Calculated properties

β-zirconium molybdate (-2.25% uniaxial strain along [001], other dimensions held) was studied in DFT (PBEsol), where its calculated smallest valence-to-conduction band gap at the same k-point equals 3.070 eV.

NaGeP (P63mc) was studied in HSE06 hybrid DFT, where its calculated smallest valence-to-conduction band gap at the same k-point equals 1.973 eV.

monoclinic Fr2Ag3Cl5 (C2/m) was studied in r2SCAN+SOC, where its calculated smallest valence-to-conduction band gap at the same k-point equals 2.713 eV.

Within HSE06 hybrid DFT, YGaAl2N4 (Cm) is found to have a calculated smallest valence-to-conduction band gap at the same k-point of 3.913 eV.

Within HSE06 hybrid DFT, Ga2O3 (R3m) (-1.5% biaxial strain in the (0001) plane, other dimensions held) is found to have a calculated smallest valence-to-conduction band gap at the same k-point of 4.056 eV. As measured, unstrained Ga2O3 (β, monoclinic, C2/m) has a smallest direct gap of 4.76 eV.

Within rev-vdW-DF2, MgS (P4/nmm) is found to have a calculated smallest valence-to-conduction band gap at the same k-point of 2.495 eV.

orthorhombic Ag2ZnGeS2Se2 (Fmm2) was studied in HSE12, where its calculated smallest valence-to-conduction band gap at the same k-point equals 1.418 eV.

Within GLLB-SC, monoclinic BeCd2STe2 (Cm) is found to have a calculated smallest valence-to-conduction band gap at the same k-point of 1.889 eV.

Within evGW@r2SCAN, tetragonal HgZnTe2 (P-4m2) (+3% biaxial strain in the (001) plane) is found to have a calculated smallest valence-to-conduction band gap at the same k-point of 0.930 eV.

Within r2SCANh+SOC, FrBiF6 (R-3) is found to have a calculated smallest valence-to-conduction band gap at the same k-point of 4.653 eV.

Within DSH, tetragonal NaRbS (P42/mmc) is found to have a calculated smallest valence-to-conduction band gap at the same k-point of 3.977 eV.

Within HSE06 hybrid DFT, PtTeO4 (I-4) is found to have a calculated smallest valence-to-conduction band gap at the same k-point of 1.862 eV.

monoclinic RbKCaSnO4 (P2/m) (+1.5% biaxial strain in the (001) plane) was studied in HISS, where its calculated smallest valence-to-conduction band gap at the same k-point equals 4.569 eV.

Within HSE06+D3, tetragonal mercurous bromide (I4/mmm) (on the lattice of HgCl) is found to have a calculated smallest valence-to-conduction band gap at the same k-point of 3.479 eV.

Within HISS+SOC, monoclinic In3Al2AsN2P2 (Cm) (remark: doubtful: the gap is so narrow that the bands may be crossed or inverted) is found to have a calculated smallest valence-to-conduction band gap at the same k-point of 0.059 eV.

Within HSE06+D3(BJ), 4H-tin disulfide (+1.5% biaxial strain in the (0001) plane) is found to have a calculated smallest valence-to-conduction band gap at the same k-point of 2.385 eV. When unstrained SnS2 (CdI2 type (C6), P-3m1) is measured, the smallest direct gap is 2.88 eV (direct transition, optical absorption).

Within DFT (PBEsol), wolframite-type InVO4 (P2/c) (-3% biaxial strain in the (001) plane) is found to have a calculated smallest valence-to-conduction band gap at the same k-point of 1.631 eV.

Within evGW0@r2SCAN, triclinic Bi4O7 (P-1) (-2% biaxial strain in the (001) plane) is found to have a calculated smallest valence-to-conduction band gap at the same k-point of 2.672 eV. In the lab, unstrained Bi4O7 (P-1) shows a band gap of 1.89 eV (optical gap quoted from earlier work).

Within HSE06 hybrid DFT, rhombohedral CdIn2GeO6 (R-3) (on the lattice of CdIn2SiO6) is found to have a calculated smallest valence-to-conduction band gap at the same k-point of 2.924 eV.

Within GW (G0W0@r2SCAN), monoclinic indium tantalate (C2/m) is found to have a calculated smallest valence-to-conduction band gap at the same k-point of 5.743 eV.

monoclinic Cs5F4Cl (C2/m) (+3.38% shear strain between [100] and [010]) was studied in HISS+SOC, where its calculated smallest valence-to-conduction band gap at the same k-point equals 7.179 eV.

Within DFT-LDA, rhombohedral B4PAs2Sb (R3m) (+1% biaxial strain in the (11-20) plane, other dimensions held) is found to have a calculated smallest valence-to-conduction band gap at the same k-point of 1.619 eV.

Within HSE06 hybrid DFT, orthorhombic Y2Sc2InN5 (Immm) is found to have a calculated smallest valence-to-conduction band gap at the same k-point of 1.762 eV.

Lu2BiSbO6 (R3) was studied in HSE06 hybrid DFT, where its calculated smallest valence-to-conduction band gap at the same k-point equals 4.556 eV.

Ca3As2 (P-3m1) was studied in HSE06 hybrid DFT, where its calculated smallest valence-to-conduction band gap at the same k-point equals 1.887 eV.

Al4CO4 (Cmc21) was studied in HISS, where its calculated smallest valence-to-conduction band gap at the same k-point equals 5.997 eV.

Within r2SCAN meta-GGA, cubic BaSrSi4 (F-43m) (on the lattice of BaSrAl4) is found to have a calculated smallest valence-to-conduction band gap at the same k-point of 0.891 eV.

Within HSE06 hybrid DFT, Cd2HgS2Te (Imm2) is found to have a calculated smallest valence-to-conduction band gap at the same k-point of 0.885 eV.

rhombohedral Cu3TaS3Te (R3m) (+2.25% shear strain between [0001] and [1-100]) was studied in DD-RSH-CAM, where its calculated smallest valence-to-conduction band gap at the same k-point equals 3.559 eV.

Within N12-SX, BiSeO (I4/mmm) (at 2 GPa) is found to have a calculated smallest valence-to-conduction band gap at the same k-point of 1.431 eV.

Within evGW0@r2SCAN, rhombohedral Na2SiSeO6 (R3) is found to have a calculated smallest valence-to-conduction band gap at the same k-point of 6.623 eV.

tetragonal Al4PBiSb2 (P-4m2) was studied in HSE06 hybrid DFT, where its calculated smallest valence-to-conduction band gap at the same k-point equals 1.084 eV, its hole eff. mass (directional harmonic avg.) equals 0.188 m0, its G_H equals 34.13 GPa, its Hill Young's modulus E_H equals 86.03 GPa, its elastic constant C11 equals 112.8 GPa and its elastic constant C12 equals 24.29 GPa.